IrCo₃Ni in Imm2, -1% equibiaxial strain in (010) by rVV10 → computed band gap 0.00 eV
Cd₆S₅Te in R3, P = 6 GPa by HSE06 hybrid DFT → volume 24.7 Å³/atom
C4H9NO4Te in Pc by rVV10 → computed band gap 3.05 eV
MgVO₃ in Cmcm, -2% equibiaxial strain in (010) by PBEsol+DMFT → largest lasting moment of a d shell in the paramagnet 1.013 μB, largest instantaneous moment of a d shell 1.586 μB
triclinic NbS₃, -0.8% equibiaxial strain in (001) by rev-vdW-DF2 → computed smallest direct gap 0.491 eV; vs measured: unstrained NbS3 (type II, P21/m): band gap = 0.38 eV (Peierls gap 2Δ of the charge-density-wave state)
Zr₂IrRu₃ in R-3m, +1.5% equibiaxial strain in (0001) by WC (remark: doubtful: the average over energy may be far from the value at the Fermi level itself, and can even change the other way) → density of states within about 0.2 eV of the Fermi level 1.197 states/eV per atom
AgGaS2 in P3m1, +3% uniaxial strain along [11-20], other dimensions held by DFT (PBEsol) (remark: doubtful) → hole mass (harmonic mean over directions) 0.559 m_e
NaCuBrI in P3m1 by DFT (PBEsol) (remark: without LO-TO splitting) → highest zone-center phonon frequency 182 cm-1
GaBP₂ in Aem2 by r2SCAN+rVV10 → formation energy 0.03 eV/atom
Rh₄AuMg₃ in I4/mmm by DFT-LDA → density of states within about 0.4 eV of the Fermi level 0.780 states/eV per atom
BaSrAgBi in F-43m, +2% equibiaxial strain in (111) by PET-OMAD-S (machine-learned potential) → volume 34.3 Å³/atom
PtAgO₂ in P2/m by DFT (PBEsol) → computed band gap 0.28 eV
MgCd₃Zn₆S₁₀ in Pm by PET-MAD-S 1.6+D3(BJ) (machine-learned potential) → volume 21.2 Å³/atom
VPSe in Immm, +0.75% equibiaxial strain in (001) by DFT (PBEsol) → net magnetic moment 0.10 μB/atom
VNi₂Te₆ in C2/m by HSE06 hybrid DFT → computed band gap 0.00 eV
PS₂ in C2 by r2SCAN+D3(BJ) → formation energy -0.19 eV/atom
Sn₂V₂SSe₇ in P3m1 by SOGGA → computed band gap 0.00 eV
Ga₄Al₃In₃P₄Sb₆ in Cm, P = 3 GPa by DFT (PBEsol) → volume 25.5 Å³/atom
Nb₃Mn₂Ag in P4/mmm by r2SCAN meta-GGA → bulk modulus 182 GPa
ReFe₅Ni in R3m by DFT (PBEsol) → density 10.96 g/cm³, mean distance to the nearest neighbour 2.461 Å, lattice constant a 2.542 Å, lattice constant c 42.56 Å, mean distance from the Re site to its 12 nearest neighbours 2.564 Å
MnNi₃Co₃Pt in P4mm by optB88-vdW → net magnetic moment 1.28 μB/atom
C₁₆H₈N₂ in P-1, P = 1.5 GPa by rVV10 → volume 9.3 Å³/atom; vs measured: C16H8N2 (P-1) at ambient pressure: volume = 10.38 Å³/atom (103 K, diffraction)
ZrPt₂Se₃Te₃ in P3m1 by rev-vdW-DF2 → computed band gap 0.00 eV
Cu₂NbVO₆ in R3 by DFT (PBEsol) → volume 10.4 Å³/atom